Formula	Symmetry	Case	Functional	Remark	Result	measured
NaGeP	P3m1	neutral Kr interstitial, 72-atom cell	HSEsol	-	calculated largest E_g near the Fermi energy 1.256 eV; calculated energy of the lowest unoccupied state relative to the highest occupied state 1.256 eV	-
Zr3As2	Pnma	(001) surface, 10.1 Å film	DFT (LDA)	-	workfunction 4.17 eV	-
Cd₃HgS₂Te₂	P3m1	-	PET-MAD-S 1.6+D3(BJ) (machine-learned potential)	-	G_VRH 13.80 GPa; aggregate Young's modulus Y (VRH) 37.84 GPa; elastic tensor component C11 68.76 GPa; elastic tensor component C12 40.37 GPa; elastic tensor component C13 35.72 GPa; elastic tensor component C33 79.64 GPa	-
TaVCo	Ima2	-	MACE-MPA-0 (machine-learned potential)	-	heat of formation -0.17 eV per atom	-
RhAsTe	-	slab model of the (001) surface, approximately 12 Å thick, with Sb on the outermost As sites	HISS	-	calculated E_g 0.80 eV	-
Cd₂SnSiAs₄	I4̄2m	V_Si[0], supercell size: 32 atoms	DFT-r2SCAN	-	average outward displacement of the defect's nearest neighbors -0.348 Å; maximum host-atom displacement 0.379 Å	-
SrScSb	P4/nmm	-	DFT-PBEsol	-	DOS near E_F (about ±0.2 eV) 1.320 states/eV per atom; G_VRH 26.82 GPa; aggregate Young's modulus Y (VRH) 66.52 GPa; elastic tensor component C11 79.77 GPa; elastic tensor component C12 30.28 GPa; elastic tensor component C13 25.73 GPa	-
KAsSeO6	P312	-	DFT-PBEsol	-	elastic tensor component C33 63.62 GPa; elastic tensor component C44 17.33 GPa; polycrystalline Poisson's ratio ν (Hill average) 0.273; isotropic aggregate V_P 5.483 km s⁻¹; isotropic aggregate V_S 3.064 km s⁻¹; θ_D^el 424.3 K	-
LuF3	Pm-3m	neutral Lu vacancy, 32-atom cell	DFT-PBEsol	-	net magnetic moment of the simulation cell (spin only) 3 Bohr magnetons; max. atomic spin moment m_s 0.445 Bohr magnetons	-
La₂AgZn₃Ga₄	P4̄m2	V_Zn[0] (5-fold site), supercell size: 30 atoms, reference: pure elements	PET-OMAD-S (machine-learned potential)	-	formation energy E_f 0.72 eV	-
Au₃Cu₂Zn₃	P6̄2m	-	DFT-r2SCAN	-	DOS near E_F (about ±0.4 eV) 0.286 states/eV per atom	-
NbOCl₂Br	C2	V_Nb[0], supercell size: 30 atoms	DD-PBE0	doubtful	calculated largest E_g near the Fermi energy 2.322 eV	-
InGaAlAs3	P3m1	(11-20) surface, 4.1 Å film	MGGAC	-	E_vac − E_VBM 6.01 eV	-
CsK₂OsO₄	I4̄m2	-	r²SCAN+D3(BJ)-ATM	-	DOS near E_F (about ±0.4 eV) 0.353 states/eV per atom; spin polarization P close to the Fermi level 98.53 %; max. atomic spin moment m_s 0.466 Bohr magnetons	-
cubic Hf3N4	I-43d	Cr substituting for Hf, 1 in 12	TM	-	calculated largest E_g near the Fermi energy 0.238 eV; calculated energy of the lowest unoccupied state relative to the highest occupied state 0.136 eV	undoped Hf3N4 (cubic (c-Hf3N4), I-43d): band gap = 1.8 eV
HfTaSeTeS2	Pm	-	DFT-HSE06	-	DOS near E_F (about ±0.4 eV) 0.334 states/eV per atom	-
SrGa₂B₂O₇	Cmcm	N_O (site 4 of 4), doped with 7.14% nitrogen	WC	-	net magnetic moment of the simulation cell (spin only) 1 Bohr magnetons; max. atomic spin moment m_s 0.277 Bohr magnetons	-
AgAl	P6₃/m	-	OFR2	-	atomic volume 17.6 Å³/atom	AgAl (R-3m): volume = 17.18 Å³/atom (diffraction)
potassium tetrafluoropalladate(II)	C2/m	(110) surface plane, slab thickness = 10.0 Å	DFT-r2SCAN	-	γ_surf 0.34 J/m^2	-
Cr₃GaN	R3̄m	Si_Ga, 1 in every 7 substituted	DFT (LDA)	-	DOS near E_F (about ±0.4 eV) 1.085 states/eV per atom	-
RbGeH3	P21/m	-	PET-OMat-S+D3(BJ) (machine-learned potential)	-	heat of formation -0.18 eV per atom	-
La₅Ag₄Al	P4/mmm	(101) surface plane, slab thickness = 11.0 Å	DFT-r2SCAN	-	mean nearest-neighbour distance 3.131 Å; film thickness t from the outermost nuclear positions 10.63 Å; minimum distance between any two atoms 2.952 Å	-
Ge₇S₃SeTe₃	P1	Cu_Ge (next to 1 S and 2 Se), 1 in every 14 substituted	DFT-PBEsol	doubtful	substitution energy 0.37 eV	-
Y₂ScZn	P4mm	V_Sc[0], supercell size: 32 atoms, reference: pure elements	DFT-PBEsol	-	formation energy E_f 1.81 eV	-
Ca3Pt2Ge3	P21/m	-	r²SCAN+SOC	-	DOS near E_F (about ±0.4 eV) 0.464 states/eV per atom	-
TaNb2Mo3	Cmmm	(010) surface, 4.6 Å film	r²SCAN+rVV10	-	workfunction 4.69 eV	-
Cu₂AlGaSeTe₃	Cm	-	BLYP+D3	doubtful: it includes the strain energy of another functional's geometry	energy relative to the composition-weighted average of Cu₂Ga₂SeTe₃ and Cu₂Al₂SeTe₃ in their Cm forms -0.191 meV per atom	-
PbTiO3	C2/m	(010) surface, 5.7 Å film	DFT-r2SCAN	-	electron affinity χ 2.73 eV	-
Ta₁₄AuS₂	R3̄	N_S, 1 in every 4 substituted	DFT-PBEsol	-	substitution energy 0.66 eV	-
6R-tantalum(IV) selenide	-	Sr_Ta (site 1 of 2), 1 in every 8 substituted	PET-MAD-S 1.6 (machine-learned potential)	doubtful: it includes the strain energy of another functional's geometry	substitution energy 0.79 eV	-
In₅Al₂Sb₇	Cm	B_Al (site 1 of 2), 1 in every 6 substituted	r²SCAN+D3(BJ)	-	substitution energy 2.50 eV	-
RhCo₆Ni₂Al₃	Fmmm	Nᵢ[0], supercell size: 36 atoms	DFT-r2SCAN	doubtful: the cells may differ in a second way, such as a distortion that only some of them made, so their differences needn't come from the stated change	maximum host-atom displacement 0.261 Å	-